{"formula": "Ba4Ag3Ge20", "sg": "Pm-3n, No. 223", "xc": "LDA", "volume per atom [Å³ per atom]": 22.6, "measured": "volume = 23.59 Å³/atom (diffraction)"}
{"formula": "Mn3Ta2O8", "sg": "I4_1/a, No. 88", "xc": "LDA", "lattice parameter a [Å]": 11.014, "unit cell dimension c [Å]": 9.641, "measured": "a = 11.273 Å (tetragonal anion-deficient fluorite-related, 300 K, powder neutron diffraction)"}
{"formula": "argyrodite Ag8GeS6", "xc": "PBE0", "volume per atom [Å³ per atom]": 20.6, "measured": "volume = 19.99 Å³/atom (diffraction)"}
{"formula": "MoSi2-type OsAl2", "xc": "vdW-DF2", "volume per atom [Å³ per atom]": 14.7}
{"formula": "K4Nb2S11", "sg": "Pca2_1, No. 29", "xc": "PBEsol", "ΔE_f [eV/atom]": -0.94}
{"formula": "1T-PtS2", "xc": "B3LYP", "remark": "it relaxed far from the starting structure", "calculated energy band gap [eV]": 2.93, "measured": "band gap = 0.95 eV"}
{"formula": "BaCrO4", "sg": "Pnma, No. 62", "case": "r2SCAN-optimized structure", "xc": "HSE06 with spin-orbit coupling", "calculated energy band gap [eV]": 4.39, "measured": "band gap = 2.63 eV (powder, UV-visible diffuse reflectance)"}
{"formula": "LiSrBO3", "sg": "P2_1/c, No. 14", "xc": "PBEsol", "calculated lowest direct bandgap [eV]": 4.71}